How well do first-principles methods describe SmBS3 (Pna21)?

### Volume
| source | value | notes |
|---|---|---|
| GGA-PBE | 20.07 Å³/atom | calculated |
| r²SCAN | 19.91 Å³/atom | calculated |
| experiment | 19.53 Å³/atom | 298 K, diffraction |